Calculated properties

formula; space group; system; functional; remark; highest Γ-point phonon frequency [cm-1]; measured
HfNi3Zn4; I4/mmm; on the lattice of HfTi3Zn4; DFT-HSE06; "doubtful; without LO-TO splitting"; 209; -
rhombohedral SrI2; #166; -; r2SCAN+rVV10; without LO-TO splitting; 135; -
orthorhombic PbSbNO2; #46; -; DFT (LDA); without LO-TO splitting; 780; -
rhombohedral Al2CdS4; #166; in the unit cell of MgAl2S4; rVV10; without LO-TO splitting; 573; unstrained Al2CdS4 (I-4): highest zone-centre phonon 446.9 cm⁻¹ (single crystal, Raman scattering at room temperature)